First-principles data

KMnSe2 (space group C2/c)
functional: DFT (PBE)
formation energy: -0.8 eV per atom

NaF (space group Cmcm)
functional: r2SCAN meta-GGA
density: 2.87 g/cm³
energy above competing phases: 92 meV/atom
cohesive energy: 3.84 eV/atom
experiment: NaF (Fm-3m): cohesive energy = 761 kJ/mol (heats of formation); NaF (NaCl structure, Fm-3m): density = 2.8045 g/cm³ (295 K)

CdTe (space group P6_422)
functional: r2SCAN meta-GGA
formation energy: -0.5 eV per atom
experiment: CdTe (F-43m): formation enthalpy = -102.6 kJ/mol (298 K)

cubic perovskite SrHfO3
functional: r2SCAN meta-GGA
density: 7.53 g/cm³
energy above competing phases: 29 meV/atom
experiment: SrHfO3 (orthorhombic perovskite, Pnma): density = 7.6 g/cm³

MnMoTeBr3 (space group Cmc2_1)
functional: r2SCAN+U+rVV10
density: 4.74 g/cm³

NaCrSe2 (space group Fd-3m)
functional: DFT (PBE)
largest atomic moment: 2.93 μB
magnetisation: 0.42 T
lead of parallel spins over the best other order: 27 meV per magnetic atom
experiment: NaCrSe2 (R-3m): ordered moment = 2.36 μB (for Cr, powder neutron diffraction), saturation moment per atom = 0.75 μB (single crystal, in a saturating field, 2 K, SQUID magnetometry)

Tl2CuF4 (space group C2/m)
functional: r2SCAN meta-GGA
volume: 17 Å³ per atom

Ac2HfTiO6 (space group P2_1/c)
functional: r2SCAN meta-GGA
density: 9.16 g/cm³
energy above competing phases: 66 meV/atom
cohesive energy: 7.02 eV/atom